Computed values

According to PBEsol, orthorhombic CdMg$_{3}$RbP$_{3}$ (Pmm2) has an incompressibility of 31 GPa.
According to PBEsol, hexagonal LiBaSi (P6$_{3}$/mmc) (on the lattice of BaZnSi) has an incompressibility of 42 GPa.
At the PET-MAD-S 1.6 (machine-learned potential) level, Cu5Pb (C2/m) shows an incompressibility of 88 GPa.
According to MACE-MPA-0 (machine-learned potential), cubic TiSc$_{4}$Te$_{3}$ (Pm-3m) has an incompressibility of 59 GPa.
Experiment gives NpSe (Fm-3m) a bulk modulus of 60 GPa. At the PBEsol level, B1 neptunium monoselenide shows an incompressibility of 90 GPa.
According to MACE-MPA-0 (machine-learned potential), AgCu2AlTe4 (I-42m) has an incompressibility of 45 GPa.
At the PET-OMat-S (machine-learned potential) level, rhombohedral CrHf$_{4}$N$_{5}$ (R-3m) shows an incompressibility of 248 GPa.
According to EAM (force field), orthorhombic Al$_{2}$MoTi$_{3}$ (Cmmm) has an incompressibility of 101 GPa.